SnPt2Se6 [C2/m] was studied in r2SCAN+D3(BJ), where its CBM effective mass equals 0.42 mₑ.
ordered AlP₀.₂As₀.₈ [R3̄m] was studied in WC (remark: doubtful: it includes the strain energy of another functional's geometry), where its E_form equals -0.28 eV/atom.
Experiment gives SiO2 (P3121) a volume of 12.57 Å³/atom (diffraction). Within PBEsol, alpha-quartz SiO2 [P3121] is found to have a V/N of 12.9 A^3/atom.
Nb11W [Cmmm] was studied in PET-OMat-S (machine-learned potential), where its E_form equals 0.00 eV/atom.
Hf₃Pd₂Al₃ intermetallic [P6̄2m] was studied in PBEsol, where its E_form equals -0.55 eV/atom.
TaW2Mo5 [I4/mmm] was studied in WC, where its density of states within about 0.4 eV of the Fermi energy equals 0.504 states/eV per atom.
Within MACE-MPA-0 (machine-learned potential), NaSrCoH6 [F-43m] is found to have a V/N of 10.7 A^3/atom.
Within WC, Hf2Sn [I4/mmm] (+3% biaxial strain in the (001) plane, other dimensions held) is found to have a computed band gap of 0.00 eV.
KBe₂F₅ (potassium beryllium fluoride) [C2] (ε_[001] = +0.5%, uniaxial) was studied in HSE06, where its computed smallest valence-to-conduction band gap at the same k-point equals 9.477 eV, its ΔE vs. the undeformed cell equals -0.061 meV atom⁻¹ and its uniaxial stress (tension positive) equals 0.132 GPa.
orthorhombic potassium metaaluminate (biaxial ε∥ = +1.6%, (001) plane) was studied in PBEsol (remark: doubtful), where its orientationally averaged effective hole mass (harmonic average) equals 4.561 mₑ.
Mn7Ni [Pmmm] was studied in MACE-MPA-0 (machine-learned potential), where its bulk modulus equals 112 GPa.
In the lab, unstrained MnCO3 (calcite, R-3c) shows an ordered moment of 5 μB (for Mn). Within HSE06, calcite-type manganous carbonate (ε_[0001] = +2%, uniaxial) is found to have a computed smallest valence-to-conduction band gap at the same k-point of 5.501 eV and a maximum atom-resolved spin moment of 4.613 μ_B.
RaAs₂O₆ [P3̄1m] (ε_[11̄00] = +2.4%, uniaxial) was studied in PBEsol, where its CBM effective mass equals 0.40 mₑ.
V₂ZnO₂F₈ [C2/m] (under an applied pressure of 1 GPa) was studied in r2SCANh, where its computed band gap equals 4.55 eV.
Within r2SCAN+D3(BJ), ordered In₀.₆₂₅Ga₀.₃₇₅Se [P3m1] (ε_[112̄0] = -1%, uniaxial) is found to have a cell parameter a of 3.914 Å, a cell parameter along the c axis of 33.41 Å, a ρ_calc of 5.336 g/cm³, an avg. NN distance rNN of 2.564 Å, a shortest bond length from Se to its first coordination sphere of 2.498 Å and a longest center-to-vertex distance in the Se coordination polyhedron of 2.620 Å.
Within LDA, ordered Hf₀.₅Zr₀.₅Mn₂ [F4̄3m] (tetrahedral spin order) is found to have a computed band gap of 0.00 eV.